With HSE06+D3, we obtain for Cu3I2Cl [#12] a computed smallest direct gap of 2.94 eV, a D_calc of 5.61 g/cc and an E_compound − E_competing phases of 31 meV per atom.
Calculations on (C4H8Se2)(C2I2) [#12] with r2SCAN+D4 yield a computed smallest direct gap of 3.77 eV.
Calculations on RbAuS2 [Pmmm] with HSE06 yield a computed smallest direct gap of 1.99 eV.
Calculations on MgDyLaBaS5 [#36] with PBE (remark: 4f levels left out) yield a computed smallest direct gap of 1.63 eV.
With PBE, we obtain for beryllium sulfate (BeSO4) [#20] a computed smallest direct gap of 6.52 eV.
With PBE0, we obtain for the thallium iron fluoride TlFeF6 [#148] a computed smallest direct gap of 5.19 eV and a D_calc of 5.05 g/cc.
With HSEsol, we obtain for α-MgLiP a computed smallest direct gap of 3.31 eV, a D_calc of 1.96 g/cc and an E_compound − E_competing phases of -90 meV per atom.
Calculations on CaSnO3 [R-3] with HSE06 yield a computed smallest direct gap of 5.07 eV.
Calculations on the barium strontium uranium oxide Ba2SrUO6 [#14] with r2SCAN yield a computed smallest direct gap of 2.53 eV.
Calculations on the strontium lutetium niobium oxide Sr2LuNbO6 [#14] with HSE06 yield a computed smallest direct gap of 4.95 eV, a D_calc of 6.52 g/cc and an E_compound − E_competing phases of -29 meV per atom.
With HSE06, we obtain for the rubidium palladium hydride Rb2PdH6 [#225] a computed smallest direct gap of 4.46 eV.
Calculations on RbBaBi intermetallic [#189] with HSE06 yield a computed smallest direct gap of 0.57 eV.
With HSE06, we obtain for Rb3AsSe4 [#217] a computed smallest direct gap of 2.31 eV.
With r2SCAN+rVV10, we obtain for the manganese titanium oxide Mn2TiO6 [#1] a computed smallest direct gap of 1.66 eV.
With r2SCANh, we obtain for the thorium tin oxide ThSn2O6 [#162] a computed smallest direct gap of 5.12 eV, a D_calc of 7.56 g/cc and an E_compound − E_competing phases of 78 meV per atom.
With HSE06, we obtain for the cesium sodium tungsten oxide Cs3NaW2O8 [#164] a computed smallest direct gap of 6.56 eV, a D_calc of 5.11 g/cc and an E_compound − E_competing phases of 7 meV per atom.
With HSE06, we obtain for the sodium gallium hydride NaGa2H7 [#5] a computed smallest direct gap of 5.75 eV.
With r2SCAN+rVV10, we obtain for WNBr3 [#11] a computed smallest direct gap of 1.50 eV.
With HSE06, we obtain for Pb2ZnF6 [Cmce] a computed smallest direct gap of 6.09 eV.
Calculations on the sodium calcium arsenide NaCa4As3 [#1] with HSE06 yield a computed smallest direct gap of 1.33 eV.
Calculations on the silver zirconium chloride Ag2ZrCl6 [#163] with HSE06 yield a computed smallest direct gap of 3.42 eV.
Calculations on the strontium nickel oxide SrNiO2 [#63] with HSE06 yield a computed smallest direct gap of 3.12 eV and a D_calc of 5.37 g/cc.
With HSE06, we obtain for Sr4As2O [#139] a computed smallest direct gap of 1.91 eV.
With HSE06, we obtain for CsKPdPo2 [Pmmn] a computed smallest direct gap of 1.60 eV.
Measurements on CdSnO3 (Pnma) find a band gap of 3.0 eV (powder). Calculations on orthorhombic cadmium metastannate with HSE06 yield a computed smallest direct gap of 2.57 eV.
Calculations on ZnK3P2H [#8] with HSE06 yield a computed smallest direct gap of 2.17 eV.
With HSEsol, we obtain for the sodium thallium selenide NaTlSe2 [#140] a computed smallest direct gap of 1.72 eV, a D_calc of 6.33 g/cc and an E_compound − E_competing phases of 1 meV per atom.
Calculations on ordered InSb0.25As0.75 [#215] with HSE06 yield a computed smallest direct gap of 0.21 eV.
Calculations on potassium pyrosulfate (K2S2O7) [#8] with PBE yield a computed smallest direct gap of 5.00 eV.
Calculations on Li2WO4 [R-3] with HSE06 yield a computed smallest direct gap of 6.94 eV, a D_calc of 4.53 g/cc and an E_compound − E_competing phases of -57 meV per atom.
With r2SCAN+U, we obtain for Tl2MnPdF6 [P4/mmm] a computed smallest direct gap of 1.81 eV.
With r2SCAN+U, we obtain for Zn3MnO4 [Pmn21] a computed smallest direct gap of 0.55 eV.